First-principles data

TiB4 [#63]
functional: DFT (PBE)
shear modulus μ: 237 GPa
Young's modulus of elasticity: 539 GPa

Sr2OI2 [#72]
functional: DFT (PBE)
heat of formation: -2.16 eV per atom

Cu3RuTi6 [#123]
functional: r2SCAN+rVV10
cell volume per atom: 14.8 Å³ per atom

Sr4NaN2I3 [#160]
functional: DFT (r2SCAN)
mass per unit volume: 4.65 g/cm^3
crystal binding energy relative to isolated atoms: 3.48 eV per atom

Mo2CaBaO8 [#15]
functional: DD-r2SCANH with spin-orbit coupling
calculated bandgap: 8.06 eV

Al3BO6 [#157]
functional: DFT (r2SCAN)
mass per unit volume: 3.37 g/cm^3
energy relative to the most stable decomposition products: 202 meV atom⁻¹
crystal binding energy relative to isolated atoms: 6.34 eV per atom

Sn2Ni2NbSc [#115]
functional: DFT (r2SCAN)
cell volume per atom: 18.3 Å³ per atom

Rb2Al2Se3S [P-1]
functional: r2SCAN+rVV10
mass per unit volume: 3.42 g/cm^3
energy relative to the most stable decomposition products: 25 meV atom⁻¹
crystal binding energy relative to isolated atoms: 3.92 eV per atom

MnSrO2 [#10], double counting: following, kelvin: 600
functional: PBEsol+DMFT at 600 K
relative DMFT spectral weight of the magnetic ions at the poorer gap edge (taken as 0 for no gap or a gap set by a wide band): 0.0 %
DMFT average long-lived local moment per Mn atom: 4.8 μB

AuCsTe [#51]
functional: hybrid DFT (HSE06)
heat of formation: -0.81 eV per atom

cubic Laves phase Pt2Gd
functional: DFT (r2SCAN)
maximum local magnetic moment: 7.11 μB
saturation magnetization: 1.47 T
absolute spin polarisation at the Fermi level: 15 %
ferromagnetic stabilization energy relative to the lowest competing magnetic order: 1 meV per magnetic atom
expt.: net moment = 2.33 μB/atom (roughly, by magnetic measurements)

vacancy-ordered double perovskite SnK2I6 [#225]
functional: hybrid DFT (HSE06)
calculated lowest direct bandgap: 0.64 eV

B4 MgS
functional: DFT (r2SCAN)
mass per unit volume: 2.06 g/cm^3
energy relative to the most stable decomposition products: 23 meV atom⁻¹
crystal binding energy relative to isolated atoms: 3.99 eV per atom
expt.: MgS (Fm-3m): cohesive energy = 4.04 eV per atom (with the zero-point energy taken out); MgS (cubic, Fm-3m): density = 2.68 g/cm³ (298 K)

Al3Mo2Ti7 [#139], (101)-oriented surface
functional: DFT (r2SCAN)
surface energy: 2.25 J/m2

Mn2ScO5 [Cmcm]
functional: DFT (r2SCAN)
magnetic moment per atom: 0.00 μB per atom

LiOH [#44]
functional: r2SCAN+rVV10
heat of formation: -1.56 eV per atom
expt.: LiOH (P4/nmm): formation enthalpy = -115.84 kcal/mol (298.15 K)